First-principles data

Formula, Symmetry, System, Functional, Computed band gap [eV], measured
orthorhombic In2Ga2AlP5, #44, "(010) surface plane, thickness t = 7.9 Å", hybrid DFT (HSE06), 1.81, -
hexagonal MoSSe, #186, "2D sheet, 2 monolayers", PBE+D3(BJ), 0.86, "MoSSe (P3m1): optical gap 1.68 eV (film, 1 layer, photoluminescence)"
CsCl-type HfRu, -, "(110) surface plane, thickness t = 13.6 Å", revPBE, 0.00, -
monoclinic In5AlAs2Sb4, #6, -, DFT (PBE), 0.00, -
monoclinic lithium tetrachlorogallate, #12, -, DFT-LDA, 2.94, -
hexagonal In2Bi, #194, "(11-20) surface plane, thickness t = 8.3 Å", DFT (PBE), 0.00, -
CuPt-ordered InAlP2, #160, "(11-20) surface plane, thickness t = 4.0 Å", HSE06@PBE, 2.80, "Al0.5In0.5P (alloy, F-43m): smallest direct gap 2.69 eV (film, 5 K)"
Cd3ZnSe4, P-43m, -, PBE+D3(BJ), 0.61, -
orthorhombic RuNiSi2, #31, "(010) surface plane, thickness t = 5.5 Å", DFT (r2SCAN), 0.00, -
CuAu-I GaAlAs2, -, -, DFT (r2SCAN), 1.49, -
tetragonal BaSrSi4, #119, "(100) surface plane, thickness t = 4.5 Å", WC, 0.00, -
BiBr3, C2/m, "sheet, 1 layer", HSE06@PBE, 3.76, -